First-principles data

crystal; symmetry; theory; bulk modulus [GPa]; measured
rhombohedral Ca3Co2O6; R-3c; DFT (r2SCAN); 146; bulk modulus 154 GPa (powder, 295 K, synchrotron XRD in a diamond anvil cell to 32 GPa)
Sr3Cu8Sn4; P63mc; DFT (PBEsol); 72; -
λ-lanthanum borate; -; DFT (r2SCAN); 113; -
orthorhombic Y2Zn3; Cmcm; r2SCAN+rVV10; 71; -